Simulation summary

orthorhombic CaCuPd$_{3}$Zn$_{2}$ [Fmm2, orthorhombic] by PBEsol => volume 16 Å³ per atom
cubic BaSrPdAg [F$\bar{4}$3m, cubic], (110) face, 10.8 Å thick layer by r²SCAN => mean distance to the nearest neighbour 3.088 Å, distance between the film's outermost nuclei 9.129 Å, shortest distance between two atoms 3.015 Å
tetragonal CaCu$_{2}$Al$_{2}$ [I4/mmm, tetragonal], (100) face, 6.2 Å thick layer by HSE06 => calculated band gap 0.0 eV
monoclinic In$_{5}$GaP$_{3}$As$_{3}$ [Pm, monoclinic], $\mathrm{Mg_{In}}$ center (site 2 of 5), on 1 of 10 sublattice sites by r²SCAN => lattice constant a 7.251 Å, lattice constant b 4.148 Å, lattice constant c 10.34 Å, mean distance from the doped site to its 4 nearest neighbours 2.552 Å, change in volume per atom -0.754 %
orthorhombic LaTaN$_{2}$O [Pmc2$_{1}$, orthorhombic], $\mathrm{Lu_{La}}$ center (8-fold site), on 1 of 8 sublattice sites by r²SCAN+D3(BJ) => substitution energy 0.5 eV
monoclinic CaAg$_{3}$Ga$_{3}$ [P2$_{1}$/m, monoclinic] by OFR2 => density of states within about 0.4 eV of the Fermi level 0.363 states/eV per atom
orthorhombic Sn$_{2}$ZnO$_{3}$ [Pmmn, orthorhombic] by HSE06+D3 => calculated smallest direct gap 2.138 eV
monoclinic ordered CdS$_{0.4}$Se$_{0.4}$Te$_{0.2}$ [Cm, monoclinic], (010) face, 8.6 Å thick layer by HISS (remark: doubtful: it includes the strain energy of another functional's geometry) => surface energy 0.3 J/m²
B-Nb2O5 [C2/c], Li substituting for Nb, 1 in 8 by HSE06 => calculated gap between filled and empty levels 2.336 eV, net spin moment of the cell 4 μB, largest spin moment on one atom 1.463 μB
KLiZnO2 [C2/m], (110) surface, 9.4 Å film by PBEsol+U => electron affinity 2.0 eV
Mn2ZrSe4 [P-1] by r²SCAN => volume 23 Å³ per atom
tetragonal Mo$_{4}$Cr [I4/m, tetragonal] by r²SCAN => density of states within about 0.4 eV of the Fermi level 0.655 states/eV per atom
tetragonal Cu$_{2}$AlBSe$_{4}$ [I$\bar{4}$, tetragonal], $\mathrm{Ni_{B}}$ center, on 1 of 4 sublattice sites by r²SCAN => net spin moment of the cell 3 μB, largest spin moment on one atom 1.314 μB
cubic NiTl$_{2}$OsO$_{6}$ [Fm$\bar{3}$m, cubic], neutral $\mathrm{V_{Tl}}$ center, 40 atoms per supercell by PBEsol (remark: not the ground state; doubtful: the moment doesn't fit the electron count, so bands are partly filled on this k-mesh) => net spin moment of the cell 8.407 μB, largest spin moment on one atom 1.623 μB
LiRhSe2 [P-3m1], (10-10) surface, 6.5 Å film by r²SCAN => ionization potential 5.6 eV
trigonal IrCu$_{3}$Al$_{6}$ [P3m1, trigonal], (11$\bar{2}$0) face, 8.3 Å thick layer by LDA (remark: doubtful: it includes the strain energy of another functional's geometry) => surface energy 1.7 J/m²
Tl2ZrBr6 [R-3], Cd substituting for Tl, 1 in 8 by HSE06 (remark: doubtful: it includes the strain energy of another functional's geometry) => substitution energy 1.5 eV
monoclinic TeS$_{2}$ [C2, monoclinic], $\mathrm{Bi_{S}}$ center, on 1 of 16 sublattice sites by HSE06+D3(BJ) (remark: doubtful: it includes the strain energy of another functional's geometry) => substitution energy 0.7 eV
HfGe2 [Cmcm], (100) surface, 7.6 Å film by r²SCAN => work function 4.7 eV
cubic HfIr$_{3}$ [Pm$\bar{3}$m, cubic] by HSE06 => volume 15 Å³ per atom [experimental value: volume = 15.13 Å³/atom (diffraction)]
KF [Pm-3m], (110) surface, 13.5 Å film by PBEsol => electron affinity 0.7 eV
LaNbO4 [P2/c], (010) surface, 11.3 Å film by HSE06 => surface energy 1.0 J/m²
hexagonal Ti$_{2}$CoGa$_{3}$ [P6$_{3}$/mmc, hexagonal], (10$\bar{1}$0) face, 4.3 Å thick layer by PBEsol => net moment 0.3 μB per atom
monoclinic ZrPt$_{5}$ [P2/m, monoclinic] by r²SCAN => density of states within about 0.4 eV of the Fermi level 0.709 states/eV per atom